We ran DFT (PBEsol) on In2SbBi [P2_1/m] ((001) in-plane biaxial strain of +1.6%) and found that its unit-cell parameter a is 4.943 angstrom, its lattice parameter b is 4.908 angstrom, its c lattice constant is 9.520 angstrom, its density ρ is 8.057 g/cm³, its mean nearest-neighbor separation is 3.035 angstrom and its shortest Bi–neighbor distance in the first coordination shell is 3.090 angstrom. When BaSrCuO3 [Imm2] is calculated with DFT (PBEsol), the unit-cell parameter a is 3.661 angstrom, the lattice parameter b is 4.028 angstrom, the c lattice constant is 12.74 angstrom, the density ρ is 5.946 g/cm³ and the mean nearest-neighbor separation is 2.150 angstrom. We ran DFT (PBE) on BaSrCoNiO5 [Pmmm] ((100) in-plane biaxial strain of -1.5%) and found that its unit-cell parameter a is 3.814 angstrom, its lattice parameter b is 5.495 angstrom, its c lattice constant is 5.511 angstrom, its density ρ is 6.075 g/cm³, its mean nearest-neighbor separation is 2.063 angstrom and its shortest Sr–neighbor distance in the first coordination shell is 2.695 angstrom. We ran DFT (PBE) on RuRhAl2 [P4/mmm] ([110] axis strained uniaxially by +2%) and found that its unit-cell parameter a is 3.025 angstrom, its c lattice constant is 5.971 angstrom, its density ρ is 7.843 g/cm³, its mean nearest-neighbor separation is 2.576 angstrom, its shortest Rh–neighbor distance in the first coordination shell is 2.609 angstrom and its longest Rh bond length in the first coordination shell is 2.651 angstrom. When Sr2Pd2In [C2/c] is calculated with r2SCAN meta-GGA, the unit-cell parameter a is 10.47 angstrom, the lattice parameter b is 6.055 angstrom, the c lattice constant is 8.366 angstrom, the density ρ is 6.478 g/cm³, the mean nearest-neighbor separation is 2.944 angstrom and the lattice angle β of the conventional cell is 103.6 degrees. Experiment gives it a = 10.487, b = 6.035, c = 8.306 Å (Crystal structure determination, on the paper's own axes). We ran DFT (PBE) on ZrTaCoSi2 [I-4m2] ((001) in-plane biaxial strain of -3%) and found that its unit-cell parameter a is 3.697 angstrom, its c lattice constant is 11.33 angstrom, its density ρ is 8.305 g/cm³, its mean nearest-neighbor separation is 2.500 angstrom, its shortest Co–neighbor distance in the first coordination shell is 2.490 angstrom and its longest Co bond length in the first coordination shell is 2.614 angstrom. We ran DFT (PBEsol) on NaLiNb2O6 [R3] (external pressure of 3 GPa) and found that its unit-cell parameter a is 5.287 angstrom, its c lattice constant is 13.69 angstrom, its density ρ is 4.686 g/cm³, its mean nearest-neighbor separation is 1.949 angstrom, its shortest Nb–neighbor distance in the first coordination shell is 1.881 angstrom and its longest Nb bond length in the first coordination shell is 2.094 angstrom. When RuWO5 [Amm2] is calculated with DFT (PBEsol), the unit-cell parameter a is 3.733 angstrom, the lattice parameter b is 3.909 angstrom, the c lattice constant is 12.29 angstrom, the density ρ is 6.756 g/cm³ and the mean nearest-neighbor separation is 1.882 angstrom. When MoV3O8 [C2/m] is calculated with r2SCAN meta-GGA, the unit-cell parameter a is 9.221 angstrom, the lattice parameter b is 5.768 angstrom, the c lattice constant is 4.603 angstrom, the density ρ is 5.111 g/cm³, the mean nearest-neighbor separation is 1.933 angstrom and the lattice angle β of the conventional cell is 90.74 degrees. We ran rev-vdW-DF2 on Cd2Bi2Te5 [P-3m1] and found that its unit-cell parameter a is 4.525 angstrom, its c lattice constant is 17.14 angstrom, its density ρ is 6.998 g/cm³, its mean nearest-neighbor separation is 2.984 angstrom, its shortest Cd–neighbor distance in the first coordination shell is 2.773 angstrom and its longest Cd bond length in the first coordination shell is 2.773 angstrom. We ran DFT (PBEsol) on Sr2HfTiO6 [Pmm2] and found that its unit-cell parameter a is 4.011 angstrom, its lattice parameter b is 7.933 angstrom, its c lattice constant is 4.058 angstrom, its density ρ is 6.400 g/cm³ and its mean nearest-neighbor separation is 2.087 angstrom. We ran DFT (PBE) on AlNbO4 [Cmmm] ((001) in-plane biaxial strain of +2%) and found that its unit-cell parameter a is 6.561 angstrom, its lattice parameter b is 6.717 angstrom, its c lattice constant is 2.967 angstrom, its density ρ is 4.670 g/cm³, its mean nearest-neighbor separation is 1.970 angstrom and its shortest Nb–neighbor distance in the first coordination shell is 1.993 angstrom. When Hf3Zr [Pmm2] (+2.4% biaxial strain in the (010) plane) is calculated with DFT (PBEsol), the unit-cell parameter a is 3.245 angstrom, the lattice parameter b is 4.938 angstrom, the c lattice constant is 5.614 angstrom, the density ρ is 11.57 g/cm³, the mean nearest-neighbor separation is 3.096 angstrom and the shortest Hf–neighbor distance in the first coordination shell is 3.094 angstrom. When KLaRu2O6 [P4/mmm] is calculated with DFT (PBE), the unit-cell parameter a is 4.005 angstrom, the c lattice constant is 7.733 angstrom, the density ρ is 6.375 g/cm³, the mean nearest-neighbor separation is 2.118 angstrom, the shortest Ru–neighbor distance in the first coordination shell is 1.881 angstrom and the longest Ru bond length in the first coordination shell is 2.022 angstrom. When Au3PdSn4 [P2/m] (+1% uniaxial strain along [100]) is calculated with DFT (PBE), the unit-cell parameter a is 5.756 angstrom, the lattice parameter b is 4.304 angstrom, the c lattice constant is 7.448 angstrom, the density ρ is 10.55 g/cm³, the mean nearest-neighbor separation is 2.830 angstrom and the shortest Au–neighbor distance in the first coordination shell is 2.848 angstrom. We ran PBE+D3(BJ) on In5GaTe2Se4 [P3m1] ((0001) in-plane biaxial strain of +1.2%) and found that its unit-cell parameter a is 4.143 angstrom, its c lattice constant is 24.78 angstrom, its density ρ is 5.477 g/cm³, its mean nearest-neighbor separation is 2.707 angstrom, its shortest Ga–neighbor distance in the first coordination shell is 2.596 angstrom and its longest Ga bond length in the first coordination shell is 2.638 angstrom.